Calculated properties

| Formula | Symmetry | Method | Remark | Calculated E_gap [eV] | expt. |
|---|---|---|---|---|---|
| intermetallic YCu3Zn2 | P6/mmm, hexagonal | r2SCAN | - | 0.00 | - |
| C10H14N2O5 | P1, triclinic | HSE06 | - | 4.44 | - |
| francium zinc fluoride FrZnF4 | I4/mcm, tetragonal | r2SCAN | - | 0.70 | - |
| dysprosium gold germanide DyAuGe | P63mc, hexagonal | HSE06 | 4f levels left out | 0.00 | - |
| C30H22Cl6N6Pd | P-1, triclinic | r2SCAN+rVV10 | - | 1.94 | - |
| CmSbBr6 | C2, monoclinic | HSE06 | - | 3.67 | - |
| AuAsO4 | Cc | HSE06 | - | 3.55 | - |
| NdCoAsO | P4/nmm, tetragonal | r2SCAN | 4f levels left out | 0.00 | band gap 0 eV (metallic, no gap) |
| Ba3Sc2Bi4 | C2/m | HSE06 | - | 0.73 | - |
| lithium thallium iron chloride LiTlFeCl5 | C2/c, monoclinic | HSE06 | - | 2.69 | - |
| silver bismuth tin telluride AgBiSnTe3 | P21/m, monoclinic | HSE06 | - | 0.89 | - |
| NiFe2Br6Cl2 | P-3, trigonal | HSE06 | - | 2.62 | - |
| C4H24Cl7LuN4 | Pba2 | r2SCAN+rVV10 | - | 6.10 | - |
| ErMoB4 | Pbam | GW (G0W0@r2SCAN) | 4f levels left out | 0.42 | - |
| scandium technetium oxide Sc5Tc2O12 | C2/m, monoclinic | HSE06 | - | 1.35 | - |
| mercury chromium fluoride Hg2CrF8 | C2/m, monoclinic | HSE06 | - | 2.68 | - |